DFT results

* orthorhombic TiGeO4 in Cmmm, (100) biaxial strain, ε = +2%: PBE (remark: doubtful) lowest optical phonon frequency at Γ (imaginary shown as negative) 53.99 cm^-1, relative permittivity εr (electronic contribution, averaged over directions) 6.234
* hexagonal WC in P63mc: PBEsol K0 282 GPa [measured: WC (hexagonal, P-6m2): bulk modulus 439 GPa]
* trigonal WSnS3Te in P3m1: r2SCAN+rVV10 density of states within about 0.2 eV of the Fermi energy 0.122 states/eV per atom
* monoclinic AgZn2GaO4 in P2/m, +2.4% strain along the [001] axis, no transverse cell relaxation: PBEsol calculated band-gap energy 0.51 eV
* cubic InP in F-43m: PBEsol mean atomic volume 25.3 A^3/atom [measured: volume 25.03 Å³/atom (diffraction)]
* hexagonal MnFe2Co in P-6m2: MACE-MPA-0 (machine-learned potential) elastic stiffness coefficient c44 51.97 GPa, ν_VRH 0.308, longitudinal sound velocity vl (polycrystalline) 5.329 km s⁻¹, transverse wave speed cT in a polycrystalline solid 2.806 km s⁻¹, elastic-constant Debye temperature TD 420.1 K
* tetragonal TiNbCo6 in P4/mmm: PBE net magnetization 0.53 μB/atom
* trigonal GaAl2N3 in P3m1: PBEsol (remark: doubtful) hole effective mass (harmonic mean over directions) 0.568 m0
* monoclinic CuCr2S4 in C2/m: PBEsol (remark: not the ground state) mean atomic volume 14.5 A^3/atom [measured: CuCr2S4 (Fd-3m): volume 16.91 Å³/atom (diffraction)]
* trigonal In3GaN4 in P3m1, uniaxial strain ∥ [0001]: -1.6%: PBE strain energy 2.477 meV per atom, tension-positive uniaxial stress -3.174 GPa
* rhombohedral YGaAl2O6 in R32, R3 atomic arrangement with 75% mixed pairs: PBEsol (remark: doubtful: it includes the strain energy of another functional's geometry) energy measured from that of the R3 ordering with an unlike-pair fraction of 100% 16.07 meV per atom
* orthorhombic HfTa2ZrSi4 in Pmm2, (001) in-plane biaxial strain of +3%, no out-of-plane cell relaxation: SevenNet-l3i5 (machine-learned potential) (remark: doubtful: it relaxed to a cell whose proportions differ from the given one's by over 8%) strain energy 32.03 meV per atom, average in-plane stress (σxx + σyy)/2 (tensile > 0) 9.131 GPa